Simulation summary

Task: estimate the PBEsol result for ScZrRuFe (F-43m) (-1.5% biaxial strain in the (001) plane).
Answer: cell volume per atom 15.3 Å³ per atom

Task: estimate the SevenNet-0 (machine-learned potential) result for BaSnSeTe (Pmm2).
Answer: cell volume per atom 39.0 Å³ per atom

Q: What does HISS give for tetragonal Ag1 Pd5 (P4/mmm)?
A: The cell volume per atom is 15.4 Å³ per atom.

Task: estimate the HSEsol result for cubic Au1 Br1 Li2 (Fm3̄m).
Answer: cell volume per atom 19.0 Å³ per atom

Q: What does PBEsol give for trigonal Ga5 In1 P3 Sb3 (P3m1) (3 GPa)?
A: The cell volume per atom is 23.9 Å³ per atom.

Task: estimate the B3LYP result for AuInTe2 (I-42d).
Answer: cell volume per atom 35.4 Å³ per atom

Task: estimate the r2SCAN result for CoB (Pnma) (-1.6% biaxial strain in the (001) plane).
Answer: cell volume per atom 7.4 Å³ per atom
Experiment gives unstrained CoB (Pnma) a volume of 7.86 Å³/atom (diffraction).

Q: What does HSE12 give for cubic Ge1 Mg2 Se4 (Fd3̄m) (1.5 GPa)?
A: The cell volume per atom is 22.1 Å³ per atom.

Q: What does optPBE-vdW give for tetragonal Cu1 Rh2 Sn1 (I4/mmm)?
A: The cell volume per atom is 15.2 Å³ per atom.
Measurements on Cu1 Rh2 Sn1 (Fm-3m) find a volume of 14.51 Å³/atom (diffraction).

Q: What does PBEsol give for monoclinic Al2 C1 Ca6 (C2/m)?
A: The cell volume per atom is 28.1 Å³ per atom.

Task: estimate the PBEsol result for monoclinic Be1 Mn3 S4 (Cm).
Answer: cell volume per atom 17.7 Å³ per atom

Task: estimate the HSEsol result for tetragonal Er2 In1 O1 Sc1 (P4/mmm) (remark: doubtful).
Answer: cell volume per atom 19.3 Å³ per atom